CsCl-type zirconium cobalt / optB86b-vdW / formation energy: -0.31 eV per atom; vs experiment: formation enthalpy = -71.6 kJ/mol (298 K, direct synthesis calorimetry)
orthorhombic antimony selenide / optB88-vdW / formation energy: -0.26 eV per atom; vs experiment: formation enthalpy = -0.265 eV/atom (298 K, high-temperature calorimetry)
niobium pentabromide [No. 2] / LAK / formation energy: -1.01 eV per atom; vs experiment: NbBr5 (phase not stated): formation enthalpy = -556.1 kJ/mol (298 K)
B2 HoRh / optB88-vdW / formation energy: -0.97 eV per atom; vs experiment: formation enthalpy = -174 kJ/mol, or -0.904 eV/atom (298 K, high temperature calorimetry)
β-iron monoboride / DFT-PBEsol / formation energy: -0.44 eV per atom; vs experiment: formation enthalpy = -70 kJ/mol (approximate value)
BaYb2CuO5 [Pnma] / PBE0 / formation energy: -2.67 eV per atom
La3Si2 [No. 127] / r2SCAN+D4 / formation energy: -0.71 eV per atom
BaHgS2 [No. 26] / PBE+D3 / formation energy: -1.25 eV per atom
zinc bromide [No. 142] / DFT-r2SCAN / formation energy: -1.04 eV per atom; vs experiment: formation enthalpy = -328.7 kJ/mol (298 K)
CsBi4Te6 [C2/m] / SCAN / formation energy: -0.34 eV per atom
A15 trivanadium silicide / LAK / formation energy: -0.43 eV per atom; vs experiment: formation enthalpy = -186 kJ/mol, or -0.481 eV per atom
gadolinium dicarbide [No. 139] / BEEF-vdW, with its ensemble's spread / formation energy: -0.25 eV per atom; vs experiment: formation enthalpy = -25 kcal/mol (298 K)